{"formula": "MgZnO2", "sg": "R3m", "case": "(11-20) surface, 8.1 Å film", "xc": "rigid-ion Morse (force field)", "surface formation energy [J m⁻²]": 1.28}
{"formula": "orthorhombic As₂MoNb", "sg": "Imm2, #44", "case": "(100) surface plane, 6.7 Å film", "xc": "LDA", "average DOS within approximately ±0.2 eV of the Fermi level [states/eV per atom]": 0.891}
{"formula": "cubic HgLa₂Zn", "sg": "Fm3̄m, #225", "xc": "revPBE", "average DOS within approximately ±0.4 eV of the Fermi level [states/eV per atom]": 1.037}
{"formula": "cubic S₂Sn", "sg": "Fd3̄m, #227", "case": "(001) surface plane, 7.8 Å film", "xc": "HSE06@PBE", "E_vac − E_CBM [eV]": 4.65, "experiment": "S2Sn (2H polytype, hexagonal layered, P-3m1): electron affinity = 4.16 eV (single crystal, (001) face, 300 K, IPES and XPS secondary electron cut-off)"}
{"formula": "orthorhombic Co₄Cu₅Ni₃", "sg": "Pmm2, #25", "xc": "PBE", "ΔHf [eV per atom]": 0.08}
{"formula": "wurtzite SZn", "sg": "P6₃mc, #186", "case": "under -1% of biaxial strain in the (0001) plane", "xc": "revPBE+D3(BJ)", "calculated maximum gap around the Fermi energy [eV]": 2.228, "calculated energy of the lowest unoccupied state relative to the highest occupied state [eV]": 2.228, "experiment": "unstrained SZn (2H, P63mc): band gap = 3.91 eV (2 K, gap at Gamma)"}
{"formula": "orthorhombic MoW₃", "sg": "Cmmm, #65", "case": "(010) surface plane, 8.9 Å film", "xc": "PBEsol", "remark": "doubtful: it includes the strain energy of another functional's geometry", "surface formation energy [J m⁻²]": 3.43}
{"formula": "Al2S3", "sg": "R-3c", "case": "(0001) surface, 8.2 Å film", "xc": "MACE-MPA-0 (machine-learned potential)", "surface formation energy [J m⁻²]": -0.03}
{"formula": "AlBN2", "sg": "R3m", "case": "(11-20) surface, 8.6 Å film", "xc": "rSCAN", "calculated smallest valence-to-conduction band gap at the same k-point [eV]": 3.015}
{"formula": "tetragonal FeGa₂Se₄", "sg": "P4̄2m, #111", "case": "neutral selenium-site vacancy, 28-atom cell", "xc": "PBE", "average DOS within approximately ±0.4 eV of the Fermi level [states/eV per atom]": 0.359, "spin polarisation of the electronic states near the Fermi level [%]": 5.52, "M_tot per cell [μB]": 0.419, "maximum atom-resolved spin moment [μB]": 3.185}
{"formula": "MoSe₂Te₂W", "case": "2D form", "xc": "rev-vdW-DF2", "IP [eV]": 5.12}
{"formula": "B20 CoGe", "xc": "PBE0", "calculated energy of the lowest unoccupied state relative to the highest occupied state [eV]": 0.000}
{"formula": "monoclinic Pt₅SSe₅Te₄", "sg": "Cm, #8", "case": "antimony-for-platinum substitution (next to 2 Se and 4 Te), 20% Sb", "xc": "r2SCAN+rVV10", "remark": "doubtful: it relaxed to a cell whose proportions differ from the given one's by over 8%", "average DOS within approximately ±0.4 eV of the Fermi level [states/eV per atom]": 0.280}
{"formula": "hexagonal Ga₂Sr", "sg": "P6/mmm, #191", "case": "barium-for-strontium substitution, 1 in 8", "xc": "r2SCAN", "substitution energy [eV]": 0.14}
{"formula": "hexagonal AsNi₂Sb", "sg": "P6̄m2, #187", "case": "(112̄0) surface plane, 9.4 Å film", "xc": "MACE-MPA-0 (machine-learned potential)", "surface formation energy [J m⁻²]": 0.87}
{"formula": "orthorhombic ClK₂PPb", "sg": "Cmmm, #65", "case": "(100) surface plane, 9.8 Å film", "xc": "PBE", "remark": "doubtful", "WF [eV]": 2.77}
{"formula": "GeS₂Se₂Si", "case": "2D form", "xc": "PBE+D3", "average DOS within approximately ±0.4 eV of the Fermi level [states/eV per atom]": 0.170}
{"formula": "GaSn", "case": "(100) slab, about 11 Å thick, with Ge for the outermost Sn", "xc": "PW91", "WF [eV]": 4.25}
{"formula": "monoclinic HfO₄Ti", "sg": "P2₁/m, #11", "case": "(010) surface plane, 3.8 Å film", "xc": "PBEsol", "nearest-neighbor distance averaged over all atoms [angstrom]": 1.855, "height difference between the highest and lowest nuclei in the film [angstrom]": 2.484, "smallest interatomic separation [angstrom]": 1.803}
{"formula": "RbMnSb", "sg": "P4/nmm", "xc": "PBEsol", "remark": "not the ground state", "average DOS within approximately ±0.2 eV of the Fermi level [states/eV per atom]": 0.699, "spin polarisation of the electronic states near the Fermi level [%]": -15.72, "maximum atom-resolved spin moment [μB]": 3.623, "experiment": "ordered moment = 4.22 μB (for Mn, at 9.9 K, by neutron diffraction)"}
{"formula": "InGa3As4", "sg": "Cm", "case": "(010) surface, 8.3 Å film", "xc": "PBE", "surface formation energy [J m⁻²]": 0.42}
{"formula": "LiP5", "sg": "Pna21", "case": "(100) surface, 5.2 Å film", "xc": "HSE06@PBE", "calculated smallest valence-to-conduction band gap at the same k-point [eV]": 1.394}
{"formula": "trigonal SSe₃W₂", "sg": "P3m1, #156", "case": "arsenic-for-selenium substitution (site 3 of 3), 8.33% As", "xc": "rev-vdW-DF2", "a [angstrom]": 3.273, "c [angstrom]": 12.80, "mean dopant–neighbour distance over the 3 closest atoms [angstrom]": 2.546, "relative change in volume per atom [%]": -0.596}
{"formula": "TiTaAl6", "sg": "Cmmm", "case": "neutral Al vacancy (site 2 of 3), 32-atom cell", "xc": "PBE", "average DOS within approximately ±0.4 eV of the Fermi level [states/eV per atom]": 0.437}
{"formula": "rhombohedral AsGa₂In₂Sb₃", "sg": "R3m, #160", "case": "neutral gallium-site vacancy (next to 1 As and 3 Sb), 32-atom cell", "xc": "PBE", "average DOS within approximately ±0.4 eV of the Fermi level [states/eV per atom]": 0.284}
{"formula": "monoclinic AuCuHf₄", "sg": "C2/m, #12", "case": "(100) surface plane, 22.9 Å film", "xc": "revPBE", "WF [eV]": 3.21}
{"formula": "monoclinic NiPdSi₂", "sg": "P2₁/m, #11", "xc": "PBE", "volume per atom [Å³/atom]": 13.8}
{"formula": "trigonal Ge₂Sn", "sg": "P3̄m1, #164", "case": "(101̄1) surface plane, 3.4 Å film, hydrogen-capped", "xc": "PBEsol", "IP [eV]": 4.83}
{"formula": "CrB-type BNi", "case": "neutral nitrogen at an interstitial site, 24-atom cell", "xc": "rev-vdW-DF2", "average DOS within approximately ±0.4 eV of the Fermi level [states/eV per atom]": 0.349}
{"formula": "CuAl2-type CrSb₂", "case": "neutral antimony-site vacancy, 24-atom cell", "xc": "PBEsol", "average outward relaxation of the first-neighbor shell around the defect [angstrom]": -0.028, "maximum host-atom displacement Δr_max [angstrom]": 0.171}
{"formula": "wurtzite ZnO", "sg": "P63mc", "case": "N substituting for O, 12.5% N", "xc": "PBEsol", "a [angstrom]": 3.216, "c [angstrom]": 5.243, "mean dopant–neighbour distance over the 4 closest atoms [angstrom]": 1.927, "relative change in volume per atom [%]": -0.262}
{"formula": "cubic CdO", "sg": "F4̄3m, #216", "case": "(110) surface plane, 10.8 Å film", "xc": "PBE", "remark": "doubtful: it includes the strain energy of another functional's geometry", "surface formation energy [J m⁻²]": 0.71, "experiment": "CdO (Fm-3m): mean surface energy = 0.5 J/m² (rough surface enthalpy from heat of dissolution of powder, heat of solution calorimetry)"}